{"formula": "BaCrSb2", "sg": "I4/mmm", "case": "-2.25% uniaxial strain along [001]", "xc": "DFT (PBE)", "magnetization M [μ_B/atom]": 0.0}
{"formula": "L10 FeNi", "sg": "P4/mmm", "case": "-1% biaxial strain in the (001) plane", "xc": "DFT (PBEsol)", "magnetization M [μ_B/atom]": 1.6, "measured": "unstrained Fe0.5Ni0.5 (alloy, Fm-3m): saturation moment per atom 1.69 μB (experimental value quoted from Swartzendruber et al.)"}
{"formula": "HfCr2N3", "sg": "I4/mmm", "xc": "LAK", "magnetization M [μ_B/atom]": 1.0}
{"formula": "MnFe2", "sg": "P-3m1", "case": "under biaxial strain of -1.5% in the (10-10) plane", "xc": "DFT (PBEsol)", "magnetization M [μ_B/atom]": 1.7}
{"formula": "CoAg", "sg": "P63/mmc", "case": "antiferromagnetic order between adjacent (0001) planes", "xc": "DFT (PBE)", "magnetization M [μ_B/atom]": 0.0}
{"formula": "Sr2ZrRuO6", "sg": "C2/m", "xc": "DFT (PBE)", "magnetization M [μ_B/atom]": 0.2}
{"formula": "FeCo7", "sg": "Cmm2", "case": "uniaxially strained by -2% along [010]", "xc": "DFT (PBE)", "magnetization M [μ_B/atom]": 1.7}
{"formula": "FeRhNiAl", "sg": "Pmmm", "xc": "DFT (PBEsol)", "magnetization M [μ_B/atom]": 0.9}
{"formula": "MnCoGa2", "sg": "I4/mmm", "case": "uniaxially strained by -0.75% along [001]", "xc": "DFT (PBE)", "magnetization M [μ_B/atom]": 0.0, "measured": "unstrained MnCoGa2 (Fm-3m): saturation moment per atom 0.335 μB (5 K, magnetometry)"}
{"formula": "CoAgRu", "sg": "Imm2", "case": "on the lattice of CoAgCu", "xc": "DFT (PBEsol)", "magnetization M [μ_B/atom]": 0.4}
{"formula": "FeS", "sg": "F-43m", "xc": "DFT (PBE)", "magnetization M [μ_B/atom]": 0.3}
{"formula": "CoNiAl2", "sg": "Cmcm", "xc": "DFT-LDA", "magnetization M [μ_B/atom]": 0.0}